Simulation summary

According to GGA-PBEsol, Ga2SiTe (I-42d) (remark: without LO-TO splitting) has a highest Γ-point phonon frequency of 401 cm-1.
According to GGA-PBEsol, AgAuSe2Sr2Te4Y2 (Amm2) (remark: without LO-TO splitting) has a highest Γ-point phonon frequency of 172 cm-1.
According to GGA-PBEsol, HfAuAl (P63/mmc) (on the lattice of NbAuAl) (remark: without LO-TO splitting) has a highest Γ-point phonon frequency of 346 cm-1.
According to PET-MAD-S 1.6 (machine-learned potential), the Pt-Au-Zn compound Pt3AuZn4 (P4/mmm) (remark: without LO-TO splitting) has a highest Γ-point phonon frequency of 219 cm-1.
At the SevenNet-l3i5 (machine-learned potential) level, BaLaAgS3 (Cmcm) (remark: without LO-TO splitting) shows a highest Γ-point phonon frequency of 259 cm-1.
At the GFN1-xTB (tight binding) level, indium gallium aluminum phosphide (In2GaAl2P5) (R3m) (remark: without LO-TO splitting) shows a highest Γ-point phonon frequency of 394 cm-1.
At the r²SCAN level, the Nb-Pd-Al compound NbPd2Al (P4/mmm) (under 4 GPa pressure) (remark: without LO-TO splitting) shows a highest Γ-point phonon frequency of 326 cm-1.
According to HSE, Ag2NaInBr4 (P2/m) (remark: without LO-TO splitting) has a highest Γ-point phonon frequency of 124 cm-1.
According to r²SCAN, AlIn3P3Sb (R3m) (remark: without LO-TO splitting) has a highest Γ-point phonon frequency of 350 cm-1.
According to PET-OMat-S (machine-learned potential), zirconium cobalt silicide (Zr2CoSi2) (C2/m) (-3% axial strain along [100] at fixed cross-section) (remark: without LO-TO splitting) has a highest Γ-point phonon frequency of 426 cm-1.
At the SG4 level, GeIn2Te (I-42d) (+0.8% biaxial strain parallel to (001)) (remark: without LO-TO splitting) shows a highest Γ-point phonon frequency of 237 cm-1.
According to PET-OMAD-S (machine-learned potential), strontium lanthanum gold phosphide (SrLaAu2P2) (P-3m1) (-3.6% axial strain along [11-20] at fixed cross-section) (remark: without LO-TO splitting) has a highest Γ-point phonon frequency of 294 cm-1.
According to HISS, w-boron nitride (P6_3mc) (shear strain of +1.12% between the [1-100] and [11-20] directions) (remark: without LO-TO splitting) has a highest Γ-point phonon frequency of 1188 cm-1. In experiments on unstrained BN (hexagonal, AA' stacking, P63/mmc), the highest zone-centre phonon is 1366 cm⁻¹ (Raman spectroscopy).
According to MACE-MPA-0 (machine-learned potential), magnesium indium oxide (Mg2In2O5) (R3m) (remark: without LO-TO splitting) has a highest Γ-point phonon frequency of 643 cm-1.
At the HSE level, the Rh-Pd compound RhPd5 (P4/mmm) (-3% biaxial strain parallel to (100)) (remark: without LO-TO splitting) shows a highest Γ-point phonon frequency of 244 cm-1.
At the PET-OMat-S (machine-learned potential) level, As3Ga3InN (Pmm2) (remark: without LO-TO splitting) shows a highest Γ-point phonon frequency of 402 cm-1.